Simulation summary

When ZnPb₃SSe₃ (space group #38) (at p = 0.5 GPa) is calculated with DFT-PBEsol, the average volume per atom is 26.4 A^3/atom.
We ran DFT-PBEsol on CuSrO₂ (space group #63) (+1% [010] uniaxial strain) (remark: doubtful) and found that its average volume per atom is 13.2 A^3/atom.
Measurements on unstrained Nb (Im-3m) find a volume of 18.07 Å³/atom (diffraction). When columbium (space group #229) (-2% [001] uniaxial strain) is calculated with PBEsol+SOC, the average volume per atom is 17.7 A^3/atom.
Measurements on WP2 (Cmc21) find a volume of 14.64 Å³/atom (diffraction). When tungsten diphosphide (space group #140) is calculated with rev-vdW-DF2, the average volume per atom is 14.7 A^3/atom.
When CaTiO3 (I4/mcm) is measured, the volume is 11.76 Å³/atom (298 K, diffraction). When tetragonal calcium titanium trioxide is calculated with rigid-ion Morse (force field), the average volume per atom is 11.3 A^3/atom.
We ran DFT (LDA) on Ta5W4Al (space group P4/mmm) and found that its average volume per atom is 16.1 A^3/atom.
When AlGa₂NSb₂ (space group #156) is calculated with DFT-PBEsol, the average volume per atom is 22.6 A^3/atom.
As measured, C4H6O (C2/c) has a volume of 9.19 Å³/atom (200 K, diffraction). When C₄H₆O (space group #15) is calculated with rVV10 (remark: doubtful: two programs disagree under rVV10), the average volume per atom is 8.3 A^3/atom.